{"compound": "K2Ru(OH)6", "space_group": "P-1, no. 2", "method": "r2SCAN meta-GGA", "cell volume per atom [Å³ per atom]": 10.0}
{"compound": "PdZrTe2", "space_group": "P3m1, no. 156", "method": "r2SCAN+rVV10", "cell volume per atom [Å³ per atom]": 28.0}
{"compound": "CePuMn2As2O2", "space_group": "P4mm, no. 99", "method": "r2SCAN meta-GGA", "cell volume per atom [Å³ per atom]": 18.2}
{"compound": "Li2AuSn", "space_group": "F-43m, no. 216", "method": "r2SCAN meta-GGA", "cell volume per atom [Å³ per atom]": 17.0, "lab value": "volume 16.68 Å³/atom (diffraction)"}
{"compound": "Na2PuO4", "space_group": "Pbam, no. 55", "method": "r2SCAN meta-GGA", "cell volume per atom [Å³ per atom]": 13.5}
{"compound": "La3Ni4Si4", "space_group": "Immm, no. 71", "method": "r2SCAN meta-GGA", "cell volume per atom [Å³ per atom]": 18.5}
{"compound": "Cs2Tb2NpSe6", "space_group": "C2/m, no. 12", "method": "r2SCAN+rVV10", "cell volume per atom [Å³ per atom]": 34.6}
{"compound": "Zr3PdPt2ZnIn2", "space_group": "Amm2, no. 38", "method": "r2SCAN meta-GGA", "cell volume per atom [Å³ per atom]": 18.8}